[LDA] MoReS₄ in Pm, +1% uniaxial strain along [100], other dimensions held: near-Fermi-level density of states (DOS, window half-width ≈ 0.2 eV) = 0.522 states/eV per atom
[r²SCAN] VCrN₂ in P4/mmm: calculated band gap Eg = 0.00 eV
[PBE] rock-salt ScN in Fm-3m, +3% biaxial strain in the (001) plane: near-Fermi-level density of states (DOS, window half-width ≈ 0.2 eV) = 0.018 states/eV per atom, strain-induced change in total energy = 23.93 meV/atom, half-trace of the in-plane stress tensor (compression negative) = 10.38 GPa
[rVV10] PbSe, free-standing 2D crystal, +0.5% uniaxial strain in its plane, at right angles to a shortest lattice vector: strain-induced change in total energy = 0.102 meV/atom, uniaxial membrane stress (negative in compression) = 0.168 N/m
[PBEsol+D3(BJ)] Zn₅S₃Te₂ in I-4m2: mean atomic volume = 22.4 Å³ per atom
[rigid-ion Morse (force field)] wurtzite MgO in P63mc, at 6 GPa: mean atomic volume = 10.9 Å³ per atom; vs experiment: MgO (Fm-3m) at ambient pressure: volume = 9.34 Å³/atom (300 K, diffraction)
[PBE] Sr2SnRuO6 in I4/m: mean atomic volume = 13.5 Å³ per atom
[rev-vdW-DF2] C in Fmmm, +1% uniaxial strain along [100]: strain-induced change in total energy = 2.699 meV/atom, longitudinal stress in uniaxial tension (+) or compression (−) = 9.991 GPa
[SevenNet-0 (machine-learned potential)] Pb₂SnZrO₆ in P4/mmm (remark: without LO-TO splitting): highest phonon wavenumber at q = 0 (without LO–TO splitting) = 717 cm-1
[AM05] SnO₂ in P6₂22: mean atomic volume = 22.8 Å³ per atom; vs experiment: SnO2 (P42/mnm): volume = 11.91 Å³/atom (diffraction)
[B3LYP] CuHFCl in R3m: calculated band gap Eg = 3.17 eV
[LDA] PtGe₄STe₄ in Cm: calculated band gap Eg = 0.00 eV